With MEAM (force field), we obtain for Ni (Fm-3m) a bulk modulus K of 188 GPa. Measurements on Ni (Fm-3m) find a bulk modulus of 180 GPa (fcc, approximate value). Calculations on the (11-20) surface of TiAl (titanium aluminide) (P-6m2) (thickness t = 7.1 Å) with MACE-MPA-0 (machine-learned potential) yield a surface energy per unit area of 1.55 J/m². Calculations on CuAl7 (P2/m) with PW91 yield a DOS near E_F (about ±0.4 eV) of 0.384 states/eV per atom. Calculations on NbMoSe4 (P-6m2) with DFT-LDA (remark: doubtful) yield a DOS near E_F (about ±0.4 eV) of 0.393 states/eV per atom. Calculations on the (100) surface of ThCr2Si2-type BaZn2P2 (thickness t = 5.9 Å) with AM05 yield a VBM depth below vacuum of 3.54 eV. Experimentally, BaZn2P2 (I4/mmm) has an ionisation energy of 4.9 eV (powder, photoelectron yield spectroscopy). Calculations on the (010) surface of InGaAl2P4 (Cm) (thickness t = 5.9 Å) with GGA-PBEsol yield a VBM depth below vacuum of 5.52 eV. With r²SCAN+rVV10, we obtain for a neutral hafnium-site vacancy (V_Hf) in HfZrSe2Te2 (P3m1) (24-atom supercell, elemental reference states) (remark: doubtful: it includes the strain energy of another functional's geometry) an E_form of 5.19 eV. Calculations on YThNi4B4C2 (Cmmm) with SevenNet-0 (machine-learned potential) yield a speed of sound (shear waves, polycrystal) of 2.703 km s⁻¹ and a Debye temperature Θ_D from the average sound velocity of 404.8 K. Calculations on the (111) surface of L12 TiPt3 (Pm-3m) (6.8 Å film) with GGA-PBEsol yield a DOS near E_F (about ±0.2 eV) of 0.687 states/eV per atom. With GGA-PBEsol, we obtain for the (001) surface of alpha-PbO2-type SnO2 (Pbcn) (13.1 Å film) an electron affinity χ of 6.75 eV. When SnO2 (P42/mnm) is measured, the electron affinity is 4.8 eV. Calculations on ordered CdS0.5Se0.5 (P4/nmm) with r²SCAN+D4 (remark: doubtful: it includes the strain energy of another functional's geometry) yield an E_f of -0.70 eV/atom. Calculations on a neutral potassium-site vacancy (V_K) in KTaO3 (potassium tantalum oxide) (P4/mmm) (-1% biaxial strain in the (001) plane, 30-atom supercell) with GGA-PBE yield an average nearest-neighbor outward relaxation at the defect site of 0.024 Å and a maximum atomic displacement in the host lattice of 0.032 Å. Calculations on neutral antisite titanium on the hafnium sublattice (Ti_Hf) in ordered Hf0.5Ti0.5N (P4/mmm) (supercell of 32 atoms) with DFT-LDA yield a DOS near E_F (about ±0.4 eV) of 0.382 states/eV per atom. Calculations on ScAlB2N4 (Pm) with WC yield a theoretical E_g of 1.95 eV. With PBE+D3, we obtain for the (10-10) surface of hexagonal diamond tin (11.9-Å-thick slab passivated with hydrogen) an electron affinity χ of 4.16 eV. With BLYP, we obtain for a neutral Cu vacancy in NbRuCuAl (Pmmm) (32-atom cell) a DOS near E_F (about ±0.4 eV) of 0.585 states/eV per atom.